Simulation summary

CoCu3 (#166) by RPBE → magnetic moment per atom 0.40 Bohr magnetons per atom
BiSb3Se6, 2D sheet by HSE06@PBE → computed smallest direct gap 1.301 eV
BScN2 (#115) by GW (G₀W₀@PBE) → computed smallest direct gap 1.802 eV
BiSb3Se2Te4 (#8) by PBE+D3(BJ) → minimum distance from Sb to its nearest neighbors 2.805 angstrom, maximum first-shell bond length around antimony 3.124 angstrom
Y3NiAlS7 (#173), ferromagnetic (0001) planes stacked antiferromagnetically by HSE06 → computed band gap E_g 2.71 eV
beta-gallium monosulfide (#194), biaxially strained by +1.5% in the (0001) plane by PET-OMAD-S+D3(BJ) (machine-learned potential) (remark: without LO-TO splitting) → highest Γ-point phonon frequency 357 cm^-1; vs experiment: unstrained GaS (layered hexagonal, P63/mmc): highest zone-centre phonon 359 cm⁻¹ (Raman spectroscopy)
Ru2Cu (#123) by PET-OMat-S (machine-learned potential) → atomic volume 15.5 Å³ per atom
Mg4CdSnO6 (#164) by PET-OMat-S (machine-learned potential) (remark: without LO-TO splitting) → highest Γ-point phonon frequency 576 cm^-1
CsLiAu2Cl6 (I-4m2) by MS2 (remark: doubtful: it includes the strain energy of another functional's geometry) → enthalpy of formation -0.87 eV atom⁻¹
ordered Si1.5Ge0.5C (#156), pressurized to 0.5 GPa by GFN1-xTB (tight binding) → density of states N(E) averaged over approximately E_F ± 0.4 eV 0.281 states/eV per atom
MgCdPI (#156) by PET-OMAD-S+D3(BJ) (machine-learned potential) → atomic volume 28.8 Å³ per atom
quartz (silicon dioxide) (#154) by r2SCAN (remark: doubtful: it includes the strain energy of another functional's geometry) → enthalpy of formation -3.04 eV atom⁻¹; vs experiment: formation enthalpy -910.94 kJ/mol, or -3.1471 eV/atom (alpha quartz)